MoFeRhNi [I4̄m2, no. 119], (100) surface, 9.1 Å thick layer / PBEsol / mean distance to the nearest neighbour 2.503 Å / distance between the film's outermost nuclei 7.253 Å / shortest distance between two atoms 2.415 Å
RhPt2Zn [I4/mmm], (100) surface, 3.8 Å film / optPBE-vdW / work function 5.44 eV
Pt₈CuAg [P4/m, no. 83] / r2SCAN / transverse speed of sound in a polycrystal 1.744 km/s / elastic Debye temperature 237.4 K
Pb₂FeBiO₆ [C2/m, no. 12], (010) surface, 5.7 Å thick layer / LDA (remark: not the ground state) / electron affinity 4.57 eV
ZrSnTe₄ [Imma, no. 74], (110) surface, 8.4 Å thick layer / HSE06 / calculated smallest direct gap 0.273 eV
In3Se4 [R-3m], Ti substituting for In (3-fold site), 1 in 12 / r2SCAN / density of states within about 0.4 eV of the Fermi level 0.267 states/eV per atom
Mg₅Se₃STe [Cm, no. 8] / r2SCAN / formation energy -1.37 eV/atom
Fe₃Co₂Pt [P3̄m1, no. 164], (101̄0) surface, 7.0 Å thick layer / r2SCAN / surface energy 2.23 J/m2
LaRh₂P₂ [Cmme, no. 67], Hf dopant on a La site, substitution level 1/6 / r2SCAN / substitution energy 2.07 eV
Zr₃Rh₂AuAl₃ [P6̄2m, no. 189], (101̄0) surface, 6.3 Å thick layer / HSE06 / work function 3.95 eV
Mg₃HfTi₂N₆ [C2/m, no. 12] / HSE06 / hole mass (harmonic mean over directions) 0.425 m_e
NbMoSe₄, neutral Se vacancy (next to 2 Mo and 1 Nb) in a sheet, 36-atom host supercell / PBEsol / density of states within about 0.4 eV of the Fermi level 0.496 states/eV per atom
NbWS4 [Cm], Ta substituting for Nb (site 1 of 2), 1 in 6 / MS-PBEl / density of states within about 0.4 eV of the Fermi level 0.348 states/eV per atom
CoPt₃ [Pmmm, no. 47] / HSE06 / density of states within about 0.4 eV of the Fermi level 0.556 states/eV per atom / spin polarisation near the Fermi level -20.97 % / shear modulus (Hill average) 78.48 GPa / Young's modulus (Hill average) 210.9 GPa / largest spin moment on one atom 2.500 μB / Poisson's ratio (Hill average) 0.344; vs observed: CoPt3 (Pm-3m): ordered moment = 1.64 μB (for Co, polarized neutron diffraction)
Sc₅In₄Ga [P4/mmm, no. 123], (110) surface, 9.0 Å thick layer / LDA / work function 3.55 eV
In₄Se₃S [Pm, no. 6], sheet, 1-layer slab / LDA (remark: doubtful) / ionization energy 6.06 eV